Calculated properties

compound & symmetry & system & functional & remark & result & measured \\
\hline
Mg$_2$GeSiN$_4$ & Pc & +1.6% strain applied along the [100] axis & HSE06@PBE & - & theoretical E$_g$ 4.71 eV & - \\
Zn$_2$MgO$_3$ & Cm & - & PBEsol+D3 & doubtful: it includes the strain energy of another functional's geometry & formation enthalpy -1.87 eV atom⁻¹ & - \\
iron platinum & R$\bar{3}$m & - & PBEsol & - & net magnetization 1.57 μB/atom & FePt (L1_0, P4/mmm): saturation moment per atom 1.7 μB (approximate value, magnetometry) \\
ZrHf$_2$TiSi$_4$ & Pmmm & - & PET-OMat-S (machine-learned potential) & without LO-TO splitting & top zone-centre optical mode 355 1/cm & - \\
GeSc$_2$Te$_4$ & R3m & - & rev-vdW-DF2 & - & mean density of states in a window of roughly ±0.2 eV centred on E$_F$ 0.224 states/eV per atom & - \\
TiAl3-type Ga$_3$Ta & - & -1% equibiaxial strain in (001) & MS2 & - & mean density of states in a window of roughly ±0.2 eV centred on E$_F$ 0.181 states/eV per atom & - \\
β-zinc diphosphide & P2$_1$/c & - & r2SCAN & - & lattice parameter a 8.798 Å; b-axis length 7.259 Å; cell length c 7.530 Å; calculated density 3.601 g/cm^3; mean nearest-neighbour (NN) spacing 2.238 Å; conventional-cell β 102.4 ° & a = 8.863, b = 7.288, c = 7.56 Å (on the paper's own axes), density 3.55 g/cm³ (β, monoclinic) \\
CuGaRbAs$_2$ & P$\bar{4}$m2 & - & LDA & doubtful & mean density of states in a window of roughly ±0.2 eV centred on E$_F$ 0.203 states/eV per atom & - \\
LiNbO3-type FeTiO$_3$ & - & - & PBEsol & - & average volume per atom 10.1 Å³ per atom & FeTiO3 (R-3): volume 10.53 Å³/atom (diffraction) \\
Cs$_2$O$_6$BrCl & Cm & - & PBEsol & - & CBM effective mass 1.02 mₑ & - \\
AlB$_3$N$_4$ & Imm2 & at a pressure of 1 GPa & MACE-MPA-0+D3(BJ) (machine-learned potential) & - & average volume per atom 9.7 Å³ per atom & - \\
Sc2SSeTe & - & sheet & r2SCAN & doubtful & valence band maximum below the vacuum level 5.99 eV & - \\
AlBN$_2$ & P3m1 & at a pressure of 2 GPa & PBEsol & - & volumetric strain -0.782 % & - \\
MgAlSe2I & P2/m & +1.8% shear strain between [001] and [010] & PBEsol & - & mean nearest-neighbour (NN) spacing 2.581 Å; shortest Al nearest-neighbour distance 2.454 Å; first-shell Al bond distance (max.) 2.492 Å & - \\
HfCl4 & P2/c & - & LDA & - & average volume per atom 24.6 Å³ per atom & volume 27.35 Å³/atom (diffraction) \\
MoP & P63/mmc & +3% biaxial strain in the (10-10) plane, other dimensions held & PBEsol & - & theoretical E$_g$ 0.00 eV & unstrained MoP (P-6m2): band gap 0 eV (a metal, no gap) \\
Zn$_4$HgS$_3$Se$_2$ & R3m & - & Stillinger-Weber (force field) & - & B$_0$ 77 GPa & - \\
rock-salt barium sulfide & Fm$\bar{3}$m & +1.5% equibiaxial strain in (001) & PBEsol & - & m$_h$* (harmonic average over directions) 0.528 mₑ; energy relative to the unstrained structure 4.794 meV atom⁻¹; direction-averaged in-plane stress σ$_{ip}$ (positive for tension) 1.570 GPa & - \\
TiW2NbC4 & Pmm2 & at 10 GPa & LDA & - & mean density of states in a window of roughly ±0.2 eV centred on E$_F$ 0.635 states/eV per atom & - \\
molybdenum disulfide & - & ultrathin sheet & PBEsol & - & theoretical E$_g$ 1.81 eV & - \\
Nb$_2$AsP & Imm2 & -2.25% (001) biaxial strain, out-of-plane dimension fixed & WC & - & theoretical E$_g$ 0.00 eV & - \\
CrAgTe$_2$ & R3m & - & LDA & - & net magnetization 0.75 μB/atom & - \\
W$_2$TeSe$_3$ & - & ultrathin sheet & r2SCAN & - & lowest ω$_{opt}$(Γ) (< 0 if imaginary) 89.40 1/cm & - \\
HfFeNaO$_4$ & Pmc2$_1$ & - & PBE+U & - & theoretical band gap on the k-point mesh, which may exceed the true gap (0 if below 0.1 eV) 2.24 eV & - \\